Simulation summary

With r2SCAN, we obtain for W3In (P4/nmm) an E_form of 0.02 eV/atom.
Calculations on hexagonal molybdenum dinitride (#187) with r2SCAN yield a bulk modulus B0 of 349 GPa. When MoN2 (3-layer polytype, R3m) is measured, the bulk modulus is 77 GPa (powder, 300 K, synchrotron XRD in diamond-anvil cell).
With HSE06, we obtain for tetragonal Cs2AgMnCl6 (#139) a computed bandgap of 1.19 eV.
With r2SCAN, we obtain for Ba5GeN2 (Pnma) a computed bandgap of 0.71 eV.
With r²SCAN+rVV10, we obtain for triclinic GeV3OS4 (#2) a computed bandgap of 0.09 eV.
With r2SCAN, we obtain for rhombohedral SrPdF6 (#148) a bulk modulus B0 of 54 GPa.
Calculations on triclinic MnZrSe3 (#2) with r²SCAN+rVV10 yield an average volume per atom of 23.7 A^3/atom.
Calculations on monoclinic Sr3RhO5 (#15) with r2SCAN (remark: the magnetic order is undecided) yield a net spin moment of 0.11 Bohr magnetons per atom.
Calculations on orthorhombic Ru3O4 (#31) with r2SCAN yield an average volume per atom of 11.1 A^3/atom.
Calculations on monoclinic strontium peroxide (#5) with r2SCAN yield an E_form of -1.88 eV/atom. Measurements on SrO2 (tetragonal, I4/mmm) find a formation enthalpy of -153.2 kcal/mol (298 K).
With r2SCAN, we obtain for orthorhombic ZrNbMoN5 (#36) an E_form of -0.98 eV/atom.
With r2SCAN, we obtain for LiSc5P4S2 (R-3m) a net spin moment of 0.00 Bohr magnetons per atom.